Formula & Symmetry & System & Theory & Remark & Result & measured \\
\hline
orthorhombic MgB$_{4}$ (magnesium boride) & Pnma, no. 62 & - & DFT-HSE06 & - & calculated band gap 0.70 eV & - \\
tetragonal BaAuAl$_{2}$Ge (barium gold aluminum germanide) & I4mm, no. 107 & As on the Ge site (As$_{Ge}$), on 1 of 5 sublattice sites & DFT-r2SCAN & - & lattice constant a 4.469 Å; lattice constant c 11.27 Å; mean distance from the doped site to its 5 nearest neighbours 2.810 Å; change in volume per atom 0.269 % & - \\
delafossite AgInO$_{2}$ & R-3m, no. 166 & Mn on the In site (Mn$_{In}$), on 1 of 7 sublattice sites & DFT-PBEsol & - & calculated widest gap near the Fermi level 0.431 eV; calculated gap between filled and empty levels 0.000 eV & undoped AgInO2 (3-layer polytype, R-3m): band gap 2.1 eV (powder, diffuse reflectance) \\
orthorhombic Mg-Pt-Al-Ga compound MgPt$_{2}$AlGa & Fmm2, no. 42 & - & DFT-r2SCAN & - & volume 16.6 Å³/atom & - \\
hexagonal CuGeLa$_{3}$S$_{7}$ & P6$_{3}$, no. 173 & - & GW (G₀W₀@HSE06) & - & calculated widest gap near the Fermi level 3.084 eV; calculated gap between filled and empty levels 3.084 eV & band gap 2.57 eV \\
tetragonal Zr-Pd-Ag compound ZrPd$_{2}$Ag & P4/mmm, no. 123 & (110) surface, film 9.7 angstroms in thickness & DFT-HSE06 & doubtful: it includes the strain energy of another functional's geometry & surface energy 1.34 J/m2 & - \\
tetragonal CdGeNa$_{2}$O$_{4}$ & I-4, no. 82 & (100) surface, film 5.1 angstroms in thickness & DFT-r2SCAN & - & ionization potential 5.22 eV & - \\
orthorhombic In$_{2}$GaAl$_{2}$As$_{5}$ (indium gallium aluminum arsenide) & Imm2, no. 44 & (010) surface, film 6.2 angstroms in thickness & DFT-PBEsol & doubtful: the gap is so narrow that the bands may be crossed or inverted & calculated smallest direct gap 0.630 eV & - \\
orthorhombic InAlAs$_{2}$ (indium aluminum arsenide) & Amm2, no. 38 & Sb on the As site (Sb$_{As}$) (next to 1 As), on 1 of 18 sublattice sites & N12 & doubtful: it includes the strain energy of another functional's geometry & substitution energy 0.12 eV & - \\
tetragonal CdIn$_{2}$O$_{4}$ (cadmium indium oxide) & I4$_{1}$/amd, no. 141 & Ta on the In site (Ta$_{In}$), on 1 of 8 sublattice sites & DFT-r2SCAN & - & lattice constant a 6.552 Å; lattice constant c 9.240 Å; mean distance from the doped site to its 6 nearest neighbours 2.016 Å; change in volume per atom 1.878 % & - \\
orthorhombic Cu$_{8}$GaSi$_{2}$ (copper gallium silicide) & Immm, no. 71 & - & DFT-HSE06 & - & volume 12.7 Å³/atom & - \\
Ti5Pd & Cmmm & V substituting for Ti (site 2 of 3), 1 in 20 & DFT-HSE06 & - & substitution energy -0.11 eV & - \\